Computed values

PBE0@PBE run on Ca2F3Cl in R3m finished: calculated band-gap energy = 8.3 eV
rSCAN run on GaAl3N4 in P3m1, (11-20) surface, 7.9 Å film finished: calculated band-gap energy = 2.7 eV [lab value: Al0.75Ga0.25N (alloy, wurtzite, P63mc): band gap = 5.25 eV (film, 300 K, deep-UV photoluminescence)]